Calculated properties

1. BaGdCuTe3 [Cmcm]: PBE+U unit-cell parameter a 4.468 angstrom, cell parameter along the b axis 14.97 angstrom, cell parameter along the c axis 11.55 angstrom; vs measured: a = 4.42, b = 14.693, c = 11.36 Å (single crystal, 100.15 K, synchrotron single-crystal X-ray diffraction, on the paper's own axes)
2. intermetallic NiCu₂ [I4/mmm, No. 139]: EAM (force field) cell volume per atom 11.5 A^3/atom
3. MnRuAs (manganese ruthenium arsenide) [P-62m, No. 189], biaxially strained by -3% in the (0001) plane, cell otherwise fixed: GGA-PBE average DOS within approximately ±0.2 eV of the Fermi level 0.548 states/eV per atom, spin polarisation of the electronic states near the Fermi level -6.34 %, max. atomic spin moment ms 3.422 μ_B, ⟨σ∥⟩ (tension positive) -13.90 GPa
4. 4H-stannic sulfide: DFT-LDA G_VRH 26.84 GPa, Young's modulus (Voigt–Reuss–Hill average) 66.33 GPa, c11 140.7 GPa, c12 36.65 GPa, c13 17.74 GPa